First-principles data

Within PBEsol, orthorhombic CuCo2Ti2 in Immm is found to have a bulk modulus of 180 GPa.

tetragonal GaPt2Ti3 in P4/mmm was studied in optB88-vdW, where its bulk modulus equals 165 GPa.

Within PET-OMAD-S+D3(BJ) (machine-learned potential), BiSb3Te6 in Pm is found to have a bulk modulus of 47 GPa. When Bi0.5Sb1.5Te3 (alloy, R-3m) is measured, the bulk modulus is 43.7 GPa (initial sample before powdering, 4 mass% excess Te, ultrasonic).

Within MACE-MPA-0 (machine-learned potential), Bi3SbGe2O10 in P1 is found to have a bulk modulus of 48 GPa.

Within PET-MAD-S 1.6 (machine-learned potential), tetragonal ZnCd2CaTe4 in I-4 is found to have a bulk modulus of 38 GPa.

monoclinic SbB3O6 in C2 was studied in r2SCAN, where its bulk modulus equals 59 GPa.

Within HSE06, tetragonal FeCa2O2F2 in I4/mmm is found to have a bulk modulus of 106 GPa.

Within r2SCAN, tetragonal ZrHfGe2As2 in P4mm is found to have a bulk modulus of 119 GPa.

orthorhombic ZnMg2BeSeTe3 in Amm2 was studied in PBEsol, where its bulk modulus equals 47 GPa.

Within PBEsol, tetragonal Mo4Zr3HfN4 in I4mm is found to have a bulk modulus of 266 GPa.

tetragonal Al4Pd3Ir in P4/mmm was studied in MACE-MPA-0 (machine-learned potential), where its bulk modulus equals 170 GPa.

Within PBEsol, tetragonal NiRh2V in P4/mmm is found to have a bulk modulus of 270 GPa.

monoclinic InCdAgSe3 in Cm was studied in PET-OMat-S (machine-learned potential), where its bulk modulus equals 44 GPa.

orthorhombic CuNb in Pmmn was studied in PBEsol, where its bulk modulus equals 174 GPa.

Within HSE06, cubic Sn2Rh in Fm-3m is found to have a bulk modulus of 118 GPa.

Ba4FeCuO6 in C2/m was studied in PBEsol, where its bulk modulus equals 82 GPa.

Pb3Si5 in I-42m was studied in SevenNet-0 (machine-learned potential), where its bulk modulus equals 44 GPa.

ZrSiC2 in R3m was studied in SevenNet-0 (machine-learned potential) (remark: doubtful: the cell is unstable against strain in DFT), where its bulk modulus equals 175 GPa.

Within PBEsol, tetragonal FeCo4Sc5 in P4/mmm is found to have a bulk modulus of 130 GPa.

tetragonal ZnNa2OTe in P4/mmm was studied in PBEsol, where its bulk modulus equals 47 GPa.

cubic BAs in F-43m was studied in r2SCAN, where its bulk modulus equals 142 GPa. In experiments on it, the bulk modulus is 148 GPa (zinc blende).

SrMgSe4 in I222 was studied in PBEsol, where its bulk modulus equals 44 GPa.

Within PBEsol, tetragonal InLiMg2S4 in I-42m is found to have a bulk modulus of 47 GPa.

Within PBEsol, tetragonal Zn4Cu2Fe in I4/mmm is found to have a bulk modulus of 110 GPa.

Within PBEsol, monoclinic CdAu2SiSeS2Te in Cm (remark: doubtful: it relaxed to a cell whose proportions differ from the given one's by over 8%) is found to have a bulk modulus of 43 GPa.

orthorhombic AlTi3 in Pmmn was studied in PET-OMAD-S (machine-learned potential), where its bulk modulus equals 111 GPa. Experimentally, AlTi3 (P63/mmc) has a bulk modulus of 113 GPa.

Within PBEsol, cubic Sn2Sc6C in Fm-3m is found to have a bulk modulus of 82 GPa.

orthorhombic GaAlPBi in Pmm2 was studied in LDA, where its bulk modulus equals 63 GPa.

Within HSE06, rhombohedral IrNi3Ta2 in R-3m is found to have a bulk modulus of 263 GPa.

trigonal Hg3Cd3S2Se4 in P3m1 was studied in PET-OMat-S (machine-learned potential), where its bulk modulus equals 45 GPa.

tetragonal MoSi2C3 in I-4m2 was studied in PBEsol, where its bulk modulus equals 220 GPa.

trigonal ordered Li3Sb0.5As0.5 in P-3m1 (superlattice period 2 + 2) was studied in PET-OMAD-S (machine-learned potential), where its bulk modulus equals 31 GPa.